| Compound | Symmetry | Case | measured | Theory | Remark | Result |
|---|---|---|---|---|---|---|
| orthorhombic NiAl3 | Pmmm | +1.6% biaxial strain in the (001) plane, other dimensions held | - | vdW-DF | - | average DOS within approximately ±0.2 eV of the Fermi level 0.449 states/eV per atom; ⟨v_F⟩ 7.331 10⁵ m/s |
| tetragonal K4Cd4As2BiSb | I4mm | - | - | DFT-HSE06 | - | calculated band-gap energy 0.6 eV |
| cubic ZrRuCoGe | F-43m | - | - | DFT-r2SCAN | - | density 9.155 g/cm³; mean nearest-neighbor separation 2.672 Å; a-axis lattice constant 6.171 Å; mean distance between the germanium site and the 8 closest atoms 2.672 Å |
| monoclinic TaMnSe5 | P21/m | spins ferromagnetic | - | PBEsol+SOC | - | magnetic moment 0.5 μ_B/atom |
| hexagonal SrNiPdSi | P63mc | - | - | SCAN | - | average DOS within approximately ±0.2 eV of the Fermi level 0.513 states/eV per atom |
| Zr2SiC | P63/mmc | - | - | vdW-DF3-opt1 | - | V/N 16 Å³/atom |
| In4AgAl3 | P4/mmm | - | - | DFT-HSE06 | - | lowest ω_opt(Γ) (< 0 if imaginary) 23.58 cm-1 |
| PdCoSn6 | R-3 | - | - | DFT-r2SCAN | - | enthalpy of formation 0.1 eV per atom |
| orthorhombic Y4CdAuZn2 | Pmm2 | - | - | HSEsol | - | calculated band-gap energy 0.0 eV |
| orthorhombic Ca3Ti2O7 | Cmc21 | +0.75% biaxial strain in the (001) plane | - | rigid-ion Morse (force field) | - | V/N 12 Å³/atom |
| tetragonal TaFeNi2 | P4/mmm | - | - | DFT-PBEsol | - | enthalpy of formation -0.3 eV per atom |
| orthorhombic In2Al2PAs3 | Cmm2 | -1.5% biaxial strain in the (001) plane | - | DFT-HSE06 | - | a-axis lattice constant 8.102 Å; cell parameter along the b axis 8.127 Å; unit-cell edge length c 5.929 Å; density 4.588 g/cm³; mean nearest-neighbor separation 2.457 Å; shortest In–neighbor distance in the first coordination shell 2.551 Å |
| CO2 phase III | - | - | CO2 (Pa-3): volume 14.82 Å³/atom (150 K, diffraction) | rVV10 | doubtful: two programs disagree under rVV10 | V/N 14 Å³/atom |
| BaPbZr2O6 | Amm2 | - | - | DFT-r2SCAN | - | density 7.001 g/cm³; mean nearest-neighbor separation 2.184 Å; a-axis lattice constant 4.180 Å; cell parameter along the b axis 8.399 Å; unit-cell edge length c 8.416 Å; mean distance between the zirconium site and the 5 closest atoms 2.093 Å |
| tetragonal TiRhCoTl | I-4m2 | - | - | DFT-r2SCAN | - | average DOS within approximately ±0.4 eV of the Fermi level 0.373 states/eV per atom; maximum local spin moment 1.558 μ_B |
| tetragonal Co3CuNi4 | P4/mmm | - | - | DFT-PBEsol | - | density 9.406 g/cm³; mean nearest-neighbor separation 2.431 Å; a-axis lattice constant 2.443 Å; unit-cell edge length c 14.05 Å; average distance from the Ni site to its first coordination shell 2.502 Å |
| MgZnSSe | R3m | -2% biaxial strain in the (10-10) plane | - | DFT-PBEsol | - | (10-10) out-of-plane strain 1.939 % |
| tetragonal Li2TlCl5 | I4mm | - | - | PET-OMAD-S (machine-learned potential) | without LO-TO splitting | ω_max(Γ) 320 cm-1 |
| AgRhSe2 | R-3m | on the lattice of NaRhSe2 | - | DFT-r2SCAN | - | calculated band-gap energy 0.2 eV |
| tetragonal CrFe5Ga2 | I4/mmm | - | - | DFT-PBEsol | - | K_0 223 GPa |
| tetragonal Ca3HfZrO7 | I4mm | - | - | WC | - | hole effective mass (harmonic mean over directions) 1.332 m_e |
| CoNi4Cu3 | Cmmm | - | - | EAM (force field) | without LO-TO splitting | ω_max(Γ) 306 cm-1 |
| WNi4Ag3 | I4/mmm | - | - | DFT-r2SCAN | - | K_0 170 GPa |
| K2SnF6 | Fm-3m | - | - | DFT-PBEsol | - | V/N 17 Å³/atom |